formula & symmetry & case & functional & bulk modulus B$_0$ [GPa] & measured \\
\hline
AgCu$_2$Sn & P$\bar{6}$m2, hexagonal & - & PET-OMat-S (machine-learned potential) & 81 & - \\
delafossite copper aluminum oxide & R$\bar{3}$m, rhombohedral & - & PBEsol & 182 & bulk modulus = 200 GPa (high-pressure X-ray diffraction) \\
Al$_2$GaN$_3$ & Immm, orthorhombic & - & PBEsol & 254 & - \\
GeMgO$_2$ & R$\bar{3}$m, rhombohedral & - & PBEsol & 137 & - \\
zinc-blende gallium antimonide & - & under an applied pressure of 8 GPa & PBEsol & 87 & GaSb (4-coordinated, F-43m) at ambient pressure: bulk modulus = 56.1 GPa \\
SiWZr & P3m1, trigonal & - & PET-OMat-S (machine-learned potential) & 143 & - \\
zinc-blende indium phosphide & - & - & PBEsol & 67 & bulk modulus = 71.1 GPa (zincblende, ultrasonic) \\
C$_2$Hf$_2$NNb & I4mm, tetragonal & - & PET-OMAD-S (machine-learned potential) & 251 & - \\
InMg$_3$ & P6$_3$/mmc, hexagonal & - & PBEsol & 43 & - \\
Mg$_2$Si (magnesium silicide) & Fm$\bar{3}$m, cubic & [111] axis strained uniaxially by +0.8% & PBEsol & 55 & unstrained Mg2Si (Fm-3m): bulk modulus = 55 GPa \\
La$_3$NSc & Pm$\bar{3}$m, cubic & - & PBEsol & 61 & - \\
AlB2-type zirconium diboride & - & - & PET-OMAD-S (machine-learned potential) & 221 & bulk modulus = 218 GPa \\
CRuTi$_2$ & P6$_3$/mmc, hexagonal & - & MACE-MPA-0 (machine-learned potential) & 183 & - \\
ordered Cd$_{0.5}$Zn$_{0.5}$Te & P3m1, trigonal & - & PET-OMAD-S (machine-learned potential) & 43 & - \\
Al$_5$W & P6$_3$22, hexagonal & - & PBEsol & 133 & - \\
PbF2 & Fm-3m & - & PBEsol & 77 & bulk modulus = 64 GPa (neutron diffraction under pressure) \\
Hf3TaC4 & Pm-3m & - & PBEsol & 280 & - \\
HfN$_2$Nb & P$\bar{6}$m2, hexagonal & - & PBEsol & 305 & - \\
ordered K$_{0.25}$Li$_{0.75}$ & Fm$\bar{3}$m, cubic & - & PBEsol & 9 & - \\
TiW$_2$ & P$\bar{3}$m1, trigonal & - & MACE-MPA-0 (machine-learned potential) & 253 & - \\
AgAlS$_2$ (silver aluminum sulfide) & P3m1, trigonal & [0001] axis strained uniaxially by +0.75% & PBEsol & 86 & - \\
LaPdPb2 & P4/mmm & - & PET-OMAD-S (machine-learned potential) & 64 & - \\
AlCuPt$_2$ & P3m1, trigonal & - & PET-OMat-S (machine-learned potential) & 173 & - \\
L12 InPt$_3$ & - & - & PBEsol & 229 & - \\
ordered Ta$_{0.5}$Nb$_{0.5}$W & P4/mmm, tetragonal & - & r2SCAN & 251 & - \\
Al$_3$As$_2$P & I$\bar{4}$m2, tetragonal & - & LDA & 80 & - \\
ordered Ta$_{0.5}$Nb$_{0.5}$Mo & Cmm2, orthorhombic & - & PBEsol & 234 & - \\
CaCN$_2$ (calcium cyanamide) & R$\bar{3}$m, rhombohedral & - & LDA & 83 & - \\
zinc-blende boron phosphide & F$\bar{4}$3m, cubic & - & PBE & 162 & bulk modulus = 173 GPa (zinc blende, elastic measurements) \\
GaIn$_2$PSb$_2$ & I$\bar{4}$m2, tetragonal & - & PBEsol & 52 & - \\
RuAgPt2 & P3m1 & - & SevenNet-0 (machine-learned potential) & 204 & - \\
CaAuAs & F-43m & - & PET-OMAD-S (machine-learned potential) & 68 & - \\